ordered FeNi₅As₀.₅P₀.₅ (space group I4/mmm)
functional: r2SCAN meta-GGA
magnetization M: 0.73 μB/atom

RuPS (space group P2₁/c)
functional: HISS
calculated lowest direct bandgap: 2.194 eV

ordered SnS₁.₇₅Te₀.₂₅ (space group Pm), neutral S-on-Sn antisite defect (site 1 of 4), 24-atom cell, μ_i = μ_i(pure element)
functional: rVV10
formation energy: 2.13 eV

Co₂PdNi₆ (space group C2/m), (001) slab, 7.1 Å slab
functional: GGA-PBEsol
mean NN distance: 2.376 Å
film thickness measured between the outermost atomic centers: 6.105 Å
minimum atomic pair distance r_min: 2.326 Å

TaPt (space group Pmma), (100) slab, 11.5 Å slab
functional: HSE06 hybrid DFT
WF: 4.99 eV

Np₄SO₃ (space group Pm3̄m)
functional: GGA-PBEsol
atomic volume: 15.3 Å³ per atom

Nb₂WCN₂ (space group P6̄m2)
functional: GGA-PBEsol
enthalpy of formation: -0.75 eV/atom

ZnPbF₆ (space group R3̄), (101̄0) slab, 4.6 Å slab
functional: DFT-LDA
remark: doubtful: it includes the strain energy of another functional's geometry
surface energy per unit area: 0.66 J/m2

YTaN2O (space group Pmc21), (110) surface, 6.3 Å film
functional: HSE06 hybrid DFT
calculated electronic band gap: 3.27 eV
measured: bulk YTaN2O (alloy, Pnma): band gap 2.1 eV (diffuse reflectance)

Pd3Cu2Sb (space group P2/m)
functional: r2SCAN meta-GGA
DOS near E_F (about ±0.4 eV): 0.340 states/eV per atom

Ba₃Ga₂Si₄ (space group C2/m)
functional: GGA-PBEsol
DOS near E_F (about ±0.4 eV): 0.434 states/eV per atom

Ge₃Si₂C₃ (space group Fmm2)
functional: HSE06 hybrid DFT
calculated electronic band gap: 0.94 eV

SrLa₂ (space group P3̄m1), (101̄1) slab, 18.6 Å slab
functional: HSE06 hybrid DFT
calculated electronic band gap: 0.00 eV

ordered Rb₀.₅K₀.₅Cl (space group Fm3̄m)
functional: HSE06 hybrid DFT
enthalpy of formation: -1.99 eV/atom

Cs₂PdSe₂ (space group Pbam)
functional: GGA-PBEsol
hole conductivity effective mass (directional harmonic mean): 0.888 m_e
Voigt–Reuss–Hill shear modulus: 11.53 GPa
Young's modulus (Voigt–Reuss–Hill average): 30.44 GPa
highest Γ-point phonon frequency of the simulation cell: 231.9 cm⁻¹
Poisson's ratio (Voigt–Reuss–Hill average): 0.320
aggregate compressional wave velocity V_P: 2.784 km/s

Sc₃Hf₂N₄ (space group C2/m), (001) slab, 6.7 Å slab
functional: r2SCAN+SOC
DOS near E_F (about ±0.2 eV): 0.591 states/eV per atom

Co₂ZnAl₃ (space group P4/mmm)
functional: PBEsol+SOC
magnetization M: 0.08 μB/atom

LaZrNi₈B₂ (space group P6/mmm)
functional: v2-sregTM
DOS near E_F (about ±0.4 eV): 0.610 states/eV per atom

Ta₂Nb₂Ru (space group I4/mmm)
functional: r2SCAN+SOC
DOS near E_F (about ±0.2 eV): 0.581 states/eV per atom

platinum monosulfide (space group P4₂/m), Ca dopant on a Pt site (site 3 of 3), dopant: Ca, 6.25%
functional: TASK
calculated maximum gap around the Fermi energy: 0.741 eV
calculated energy gap between occupied and unoccupied states: 0.741 eV
measured: undoped PtS (P42/mmc): band gap 1.4 eV (powder, diffuse reflectance)

CaLaS₂, film, in (110) orientation,, film thickness ~12 Å, {100}-oriented with respect to the parent cubic axes, Mg in place of the outermost Ca
functional: r2SCAN meta-GGA
WF: 2.32 eV

orthorhombic MgSiN2 (space group Pna21), Sb substituting for Mg, 12.5% Sb
functional: HSE06 hybrid DFT
calculated maximum gap around the Fermi energy: 1.206 eV
calculated energy gap between occupied and unoccupied states: 1.190 eV
net μ_spin per cell: 1 Bohr magnetons
maximum spin magnetic moment on a single atom: 0.209 Bohr magnetons
measured: undoped MgSiN2 (Pna21): band gap 5.6 eV (X-ray emission and absorption)

ordered PbCd₃Se₂.₅Te₁.₅ (space group P1), neutral Cd-on-Te antisite defect (site 3 of 3), 32-atom cell, μ_i = μ_i(pure element)
functional: r2SCAN+SOC
remark: doubtful: it includes the strain energy of another functional's geometry
formation energy: 2.67 eV

Ba₅Mg (space group C2/m)
functional: r2SCAN meta-GGA
atomic volume: 57.9 Å³ per atom

ordered In₀.₄Al₀.₆Sb (space group Cm)
functional: HSE06 hybrid DFT
calculated maximum gap around the Fermi energy: 1.241 eV
calculated energy gap between occupied and unoccupied states: 1.241 eV

CrRu2Pt3 (space group Amm2)
functional: GGA-PBEsol
calculated electronic band gap: 0.00 eV

Hf₂ZrIn₃ (space group Cmmm)
functional: MACE-MPA-0 (machine-learned potential)
atomic volume: 21.8 Å³ per atom

HfTaSe4 (space group P-3m1), neutral Ta vacancy, 36-atom cell
functional: r2SCAN+D3(BJ)
mean outward relaxation of the nearest neighbours around the defect: -0.022 Å
largest displacement magnitude among host-lattice atoms: 0.138 Å

W₃Se₂S₃Te (space group Cm)
functional: r2SCAN+D3(BJ)
enthalpy of formation: -0.69 eV/atom

TaMo5 (space group P-3m1), (10-10) surface, 15.5 Å film
functional: r2SCAN meta-GGA
remark: doubtful
DOS near E_F (about ±0.2 eV): 0.644 states/eV per atom

Sc₂NbVO₈ (space group Amm2)
functional: HSE06 hybrid DFT
mean interatomic distance between niobium and its 4 nearest neighbouring atoms: 1.835 Å

WMoSe2Te2 (space group P-3m1), Nb substituting for W, 1 in 6
functional: optB88-vdW
remark: doubtful
net μ_spin per cell: 0.166 Bohr magnetons
maximum spin magnetic moment on a single atom: 0.042 Bohr magnetons